DFT results

Compound	Space group	System	Functional	Remark	Total magnetic moment per atom [μ_B/atom]	expt.
tetragonal Bi<sub>2</sub>MnCa	P4/nmm	-	r²SCAN	not the ground state	1.09	-
orthorhombic VHfO<sub>4</sub>	F222	-	PBEsol	-	0.16	-
orthorhombic Cu<sub>3</sub>Co(001)	Cmcm	7.0 Å film	PBEsol	-	0.40	-
CoPd	P-6m2	(11-20) surface, 6.6 Å film	PBEsol	-	1.13	-
CrTe (chromium monotelluride)	-	(10-10) surface slab, about 10 Å thick, with Se for the outermost Te	HSE06	-	2.00	-
Mn3Ge	Pm-3m	-	PBE	-	1.26	Mn3Ge (D0_22, I4/mmm): saturation moment per atom = 0.23 μB (298 K, composition Mn3.4Ge)
orthorhombic CrOCl (chromium(III) oxychloride)	Pmmn	-	HSEsol	-	1.00	-
Fe3CoIr3In	Pmmm	-	PBEsol	-	1.56	-
L12 Fe<sub>3</sub>Al(111)	Pm-3m	8.3 Å film	PBE	-	1.66	-
C40 vanadium disilicide(0001)	P6<sub>2</sub>22	10.5 Å film	r²SCAN	-	0.25	-
monoclinic Ni<sub>5</sub>Fe<sub>3</sub>	P2/m	-	PBEsol	-	1.33	-
fct iron platinum	-	-	PBE	-	1.63	net moment = 1.7 μB/atom
Cu<sub>4</sub>Co	-	(100) surface slab, about 7 Å thick ({211} on the underlying cubic axes), with Al for the outermost Cu	PBEsol	-	0.22	-
CoAgCu2	P-6m2	(11-20) surface, 7.8 Å film	r²SCAN	-	0.48	-
orthorhombic CoRh(010)	Amm2	7.4 Å film	PBEsol	-	1.16	-
tetragonal Pd<sub>2</sub>EuSi<sub>2</sub>(100)	I4/mmm	4.2 Å film	PBE	-	1.39	-
PdNi4	C2/m	(100) surface, 3.6 Å film	PBEsol	-	0.67	-
rhombohedral CoNaOTe(11-20)	R3m	6.5 Å film	r²SCAN	doubtful: the cells may differ in a second way, such as a distortion that only some of them made, so their differences needn't come from the stated change	0.73	-
monoclinic SnVS<sub>4</sub>	P2/m	isolated sheet, 2 layers	LDA	-	0.10	-
FeB-type manganese monoboride(001)	Pnma	4.1 Å film	r²SCAN	-	1.46	-
L12 Ni<sub>3</sub>Fe	-	-	PBEsol	-	1.18	saturation moment per atom = 1.22 μB (single crystal, 300 K, atomically ordered, volume magnetization)
monoclinic NiFe<sub>4</sub>(100)	C2/m	17.2 Å film	revPBE	-	2.20	-
hexagonal FeNi(11-20)	P-6m2	4.9 Å film	PBEsol	-	1.75	-
tetragonal TaTiO<sub>4</sub>(100)	I-4m2	5.9 Å film	PBE	-	0.05	-